First-principles data

Within PBEsol, ZrTa2C3 in P-3m1, No. 164 is found to have a lowest optical phonon at the zone centre (negative if imaginary) of 104.3 cm⁻¹. Within PET-MAD-S 1.6 (machine-learned potential), TiW4Ru5 in P4/mmm, No. 123 ((001)-plane biaxial strain: +0.8%) is found to have an energy relative to the unstrained cell of 2.529 meV/atom and a mean in-plane stress, positive in tension of 3.543 GPa. Within PBEsol, MoCoSi in Amm2, No. 38 (+1% uniaxial deformation along [001]) is found to have a lattice constant a of 7.359 Å, a lattice constant b of 4.777 Å, a lattice constant c of 8.217 Å, a density of 8.415 g/cm³, a mean distance to the nearest neighbour of 2.401 Å and a shortest distance from Mo to its first shell of neighbours of 2.658 Å. rutile GeO2 in P42/mnm was studied in PBEsol, where its lattice constant a equals 4.424 Å, its lattice constant c equals 2.884 Å, its density equals 6.158 g/cm³ and its mean distance to the nearest neighbour equals 1.883 Å. In experiments on GeO2 (P42/mnm), a = 4.396 Å (298 K, X-ray powder diffraction) and the density is 6.2777 g/cm³ (rutile, 298 K, X-ray density). NaLiTa2O6 in R32, No. 155 (+4.5% uniaxial deformation along [1-100]) was studied in PET-OMat-S (machine-learned potential), where its energy relative to the unstrained cell equals 14.77 meV/atom and its uniaxial stress, positive in tension equals 8.827 GPa. Within BLYP, CsAuAgCl3 in Ama2, No. 40 is found to have a mean electron effective mass of 0.88 electron masses. Within rigid-ion Morse (force field), Li4TiO4 in Cmcm, No. 63 (+1% uniaxial deformation along [001]) is found to have a volume of 10.2 Å³ per atom. ZnSnN2 in R-3m, No. 166 (at the lattice parameters of ZnGeN2) was studied in PBEsol, where its mean electron effective mass equals 0.30 electron masses.